Computed values

Within DFT-PBEsol, tetragonal GaCo2Ir2Mn2Si (#115) (biaxial ε_∥ = +0.75%, (001) plane) is found to have a density of states within about 0.2 eV of the Fermi level of 0.369 states/eV per atom, a spin polarisation near the Fermi level of 94.82 %, a largest spin moment on one atom of 3.267 μB, an energy relative to the unstrained cell of 0.938 meV/atom and a mean in-plane stress, positive in tension of 1.699 GPa. Within DFT-HSE06, monoclinic Zn3Sn2Se2Te3 (#12) is found to have a computed band gap of 0.0 eV. Within DFT-PBEsol, TiW2TaCo8 (P3m1) is found to have a volume of 12 Å³/atom. As measured, Co (P63/mmc) has an ordered moment of 1.71 μB (powder, for Co). Within DFT-PBEsol, hcp Co (P63/mmc) (spins 90° spiral) is found to have a largest spin moment on one atom of 1.288 μB. In experiments on unstrained C7H11NO5 (P-1), the volume is 9.05 Å³/atom (295 K, diffraction). C7H11NO5 (P-1) (+2% uniaxial strain along [010]) was studied in SevenNet-l3i5+D3(BJ) (machine-learned potential), where its volume equals 9 Å³/atom. Within vdW-DF-cx, rhombohedral In3ScS6 (#155) (R32 configuration, 38% heteroatomic pairs) (remark: doubtful: it includes the strain energy of another functional's geometry) is found to have an energy of formation of -1.1 eV/atom. Within PET-MAD-S 1.6 (machine-learned potential), orthorhombic Ag2Cs4PAs (#38) (biaxial ε_∥ = +0.8%, (100) plane) is found to have a volume of 36 Å³/atom. AgAuS (Ima2) (P1 order with 50% unlike pairs) was studied in optB88-vdW, where its hole mass (harmonic mean over directions) equals 0.321 m_e. Ga5Al2Sb7 (I-4m2) (-1.2% uniaxial strain along [001]) was studied in DFT-HSE06, where its lattice constant a equals 4.366 Å, its lattice constant c equals 42.43 Å, its density equals 5.153 g/cm³, its mean distance to the nearest neighbour equals 2.657 Å, its shortest distance from Sb to its first shell of neighbours equals 2.654 Å and its longest distance from Sb to its first shell of neighbours equals 2.664 Å. orthorhombic NaB6C (#38) (biaxial ε_∥ = +1%, (001) plane) was studied in DFT-PBEsol (remark: doubtful), where its hole mass (harmonic mean over directions) equals 0.609 m_e. Within DFT-r2SCAN, tetragonal CdPb3S4 (#139) is found to have a density of states within about 0.4 eV of the Fermi level of 0.029 states/eV per atom and an energy relative to the P4/mmm order of 6.773 meV/atom. When LaKSe2 (R-3m) is measured, a = 4.405, c = 22.784 Å (powder X-ray diffraction). rhombohedral LaKSe2 (#166) was studied in DFT-PBEsol, where its density equals 4.447 g/cm³, its mean distance to the nearest neighbour equals 3.080 Å, its lattice constant a equals 4.386 Å, its lattice constant c equals 22.59 Å and its mean distance from the La site to its 6 nearest neighbours equals 2.997 Å. orthorhombic AuFe8 (#71) (without spin polarization) was studied in DFT-HSE06 (remark: doubtful: the cells may differ in a second way, such as a distortion that only some of them made, so their differences needn't come from the stated change), where its density of states within about 0.4 eV of the Fermi level equals 0.900 states/eV per atom. Within PET-OMat-S (machine-learned potential), tetragonal Pb4Cu2VZr (#99) is found to have a lowest optical phonon at the zone centre (negative if imaginary) of 21.58 cm⁻¹. trigonal Zr6N (#162) was studied in DFT-PBEsol, where its volume equals 20 Å³/atom. Within DFT-PBEsol, cubic Ti (#229) is found to have a density of states within about 0.2 eV of the Fermi level of 2.156 states/eV per atom and a mean Fermi velocity of 3.045 10⁵ m/s. Within DFT-r2SCAN, tetragonal AlCdPd2Sr (#119) is found to have an energy of formation of -0.6 eV/atom. rhombohedral NiB4 (#166) (+1.6% biaxial strain in (0001), no Poisson relaxation) was studied in DFT-HSE06, where its density of states within about 0.2 eV of the Fermi level equals 0.107 states/eV per atom, its energy relative to the unstrained cell equals 6.211 meV/atom and its mean in-plane stress, positive in tension equals 8.360 GPa. Within PET-MAD-S 1.6 (machine-learned potential), trigonal Bi3NiCo2La9 (#164) (uniaxial strain ε = -2.4% along [1-100]) is found to have an energy relative to the unstrained cell of 2.748 meV/atom and a uniaxial stress, positive in tension of -1.221 GPa. Sc4NiPt3Cu4Sn4 (P-43m) (+1% biaxial strain in the (001) plane) was studied in DFT-r2SCAN, where its computed band gap equals 0.0 eV. Within AM05, orthorhombic AlKTe2 (#66) (remark: doubtful: it includes the strain energy of another functional's geometry) is found to have an energy relative to the C2/c structure of 41.91 meV/atom. tetragonal PbCdRb2Te4 (#125) was studied in DFT-r2SCAN, where its energy of formation equals -0.7 eV/atom. trigonal Nb3TiSi2Sn2 (#164) (P-3m1 configuration, 5% heteroatomic pairs) was studied in optB88-vdW, where its density of states within about 0.4 eV of the Fermi level equals 0.518 states/eV per atom. Within DFT-r2SCAN, hexagonal Au3YB2 (#191) is found to have a density of 12.52 g/cm³, a mean distance to the nearest neighbour of 2.483 Å, a lattice constant a of 5.731 Å, a lattice constant c of 3.270 Å and a mean distance from the Au site to its 4 nearest neighbours of 2.326 Å.